{"compound": "1T-HfS2", "space_group": "P-3m1, trigonal", "system": "ultrathin sheet, 4 layers", "method": "PBE+D3(BJ)", "calculated min. direct gap [eV]": 1.883}
{"compound": "InAlP2", "space_group": "Cm, monoclinic", "system": "zinc substitutional on indium (Zn_In) (site 3 of 3), 16.7% Zn", "method": "r²SCAN", "unit-cell edge length a [Å]": 13.23, "b lattice parameter [Å]": 3.956, "lattice constant c [Å]": 11.39, "mean distance between the dopant and its 4 nearest neighbours [Å]": 2.404, "change in average atomic volume [%]": -2.094}
{"compound": "orthorhombic Ag3Sn", "method": "PET-MAD-S 1.6 (machine-learned potential)", "heat of formation [eV per atom]": 0.03, "observed": "formation enthalpy -18.8 kJ/mol (extrapolated from measurements at 327 to 427 K, at 298 K, by electromotive force measurements)"}
{"compound": "Rb2O6IBr", "space_group": "R3m, rhombohedral", "system": "nitrogen substitutional on oxygen (N_O) (next to 1 I), 4.17% N", "method": "LDA", "net magnetic moment of the simulation cell (spin only) [μ_B]": 1, "largest local magnetic moment (spin contribution) [μ_B]": 0.836}
{"compound": "orthorhombic GeS", "space_group": "Pnma, orthorhombic", "system": "ultrathin sheet, 2 layers", "method": "r²SCAN", "remark": "doubtful", "average electron effective mass [m_e]": 1.23}
{"compound": "InGa2As3", "space_group": "Imm2, orthorhombic", "system": "(010) surface plane, 12.5 Å film", "method": "SCAN", "remark": "doubtful: it includes the strain energy of another functional's geometry", "surface energy σ [J/m²]": 0.68}
{"compound": "CsCl-type RhIn", "space_group": "Pm-3m", "system": "(110) surface, 11.3 Å film", "method": "PBEsol", "density of states within about 0.2 eV of the Fermi energy [states/eV per atom]": 0.408}
{"compound": "TiNb4AlC2", "space_group": "P-6m2, hexagonal", "method": "PET-OMAD-S (machine-learned potential)", "bulk modulus B [GPa]": 158}
{"compound": "rock-salt PbSe", "system": "neutral lead vacancy (V_Pb), 32-atom cell, Pb-rich", "method": "SevenNet-0 (machine-learned potential)", "defect formation enthalpy ΔHf [eV]": 1.42}
{"compound": "Cd2AsI", "space_group": "P3m1", "system": "sheet, 2 layers", "method": "PBE+D3(BJ)+SOC", "remark": "doubtful", "CBM depth below vacuum [eV]": 3.89}
{"compound": "Ge2SbGaTe5", "space_group": "P3m1, trigonal", "system": "neutral germanium-on-tellurium antisite (Ge_Te) (next to 3 Sb), 36-atom cell", "method": "rev-vdW-DF2", "density of states within about 0.4 eV of the Fermi energy [states/eV per atom]": 0.374}
{"compound": "4H-SiC", "system": "nitrogen substitutional on carbon (N_C) (site 1 of 2), 1 in 16", "method": "PBE+D3(BJ)", "remark": "doubtful: it includes the strain energy of another functional's geometry", "substitution energy E_sub [eV]": -0.05}
{"compound": "Cd4Se3Te", "space_group": "P4/mmm, tetragonal", "system": "bismuth substitutional on tellurium (Bi_Te), 1 in 4", "method": "r²SCAN", "remark": "doubtful", "substitution energy E_sub [eV]": 1.53}
{"compound": "WMoO6", "space_group": "Pc, monoclinic", "system": "niobium substitutional on tungsten (Nb_W), 1 in 4", "method": "revPBE", "remark": "doubtful: the moment doesn't fit the electron count, so bands are partly filled on this k-mesh", "net magnetic moment of the simulation cell (spin only) [μ_B]": 0.552, "largest local magnetic moment (spin contribution) [μ_B]": 0.056}
{"compound": "rutile VO2", "space_group": "P42/mnm", "system": "(001) surface, 6.8 Å film", "method": "PBEsol", "work function Φ [eV]": 4.48, "observed": "VO2 (P21/c): work function 4.81 eV"}
{"compound": "Cr2AsSb", "space_group": "P-6m2", "system": "(11-20) surface, 7.6 Å film", "method": "BLYP", "work function Φ [eV]": 4.26}
{"compound": "Cu2FeSnS4", "space_group": "Fmm2", "method": "PBEsol", "unit-cell edge length a [Å]": 7.605, "b lattice parameter [Å]": 7.611, "lattice constant c [Å]": 10.50}
{"compound": "In2Ga2P3As", "space_group": "Amm2", "method": "WC", "average electron effective mass [m_e]": 0.05}
{"compound": "SnGe", "space_group": "P21/m", "method": "r²SCAN", "density of states within about 0.4 eV of the Fermi energy [states/eV per atom]": 0.072}
{"compound": "alpha-Si3N4", "system": "aluminum substitutional on silicon (Al_Si) (site 2 of 2), 1 in 12", "method": "LDA", "remark": "doubtful", "net magnetic moment of the simulation cell (spin only) [μ_B]": 0.356, "largest local magnetic moment (spin contribution) [μ_B]": 0.068}
{"compound": "orthorhombic SnS", "space_group": "Pnma, orthorhombic", "system": "(010) surface plane, 4.0 Å film", "method": "PBEsol", "surface energy σ [J/m²]": 0.34}
{"compound": "Bi2OS2", "space_group": "P4/nmm, tetragonal", "system": "ultrathin sheet, 1 layer", "method": "HSE06@PBE", "calculated min. direct gap [eV]": 1.225, "observed": "Bi2OS2 (P4/nmm): optical gap 0.99 eV (from a Tauc plot that assumes a direct transition, at an unstated temperature, by diffuse reflectance, on a powder)"}
{"compound": "KSbS2", "space_group": "C2/c, monoclinic", "system": "(001) surface plane, 14.8 Å film", "method": "PBE", "surface energy σ [J/m²]": 0.13}
{"compound": "WMoS3Se", "space_group": "P3m1, trigonal", "method": "PBE+D3(BJ)", "unit-cell edge length a [Å]": 3.182, "lattice constant c [Å]": 24.51}
{"compound": "CsEuSi4", "space_group": "Pmmm, orthorhombic", "system": "aluminum substitutional on silicon (Al_Si) (8-fold site), 1 in 16", "method": "PBEsol", "density of states within about 0.4 eV of the Fermi energy [states/eV per atom]": 1.417, "spin polarisation in the vicinity of the Fermi level [%]": 72.67, "net magnetic moment of the simulation cell (spin only) [μ_B]": 27.38, "largest local magnetic moment (spin contribution) [μ_B]": 6.629}
{"compound": "WC-type ZrTe", "system": "neutral zirconium vacancy (V_Zr), 36-atom cell, Te-rich", "method": "PBEsol", "defect formation enthalpy ΔHf [eV]": 0.32}
{"compound": "Sn3SiGe4", "space_group": "P-43m, cubic", "system": "gallium substitutional on silicon (Ga_Si), 1 in 4", "method": "PBEsol", "substitution energy E_sub [eV]": -0.24}
{"compound": "La4Hf3ZrO14", "space_group": "R-3m, rhombohedral", "method": "revPBE", "remark": "doubtful: it includes the strain energy of another functional's geometry", "E_mix (ref. La2Zr2O7 and La2Hf2O7, both Fd-3m) [meV atom⁻¹]": 0.134}
{"compound": "rock-salt LaSb", "space_group": "Fm-3m, cubic", "system": "(001) surface plane, 13.1 Å film", "method": "PBEsol", "surface energy σ [J/m²]": 0.58}
{"compound": "SnPb3Te2Se2", "system": "ultrathin sheet", "method": "PBE", "average nearest-neighbor distance ⟨dNN⟩ [Å]": 2.900, "distance between the outermost atomic planes [Å]": 3.123, "unit-cell edge length a [Å]": 4.546, "b lattice parameter [Å]": 9.014, "Te–neighbour distance averaged over the 3 closest atoms [Å]": 3.121}
{"compound": "Sr3P4", "space_group": "Fdd2, orthorhombic", "system": "(010) surface plane, 4.3 Å film", "method": "PBE", "CBM depth below vacuum [eV]": 1.87}
{"compound": "InS", "space_group": "P63/mmc, hexagonal", "system": "ultrathin sheet, 2 layers", "method": "LDA", "calculated band-gap energy [eV]": 1.25, "observed": "bulk InS (orthorhombic, Pnnm): band gap 2.07 eV (4.2 K)"}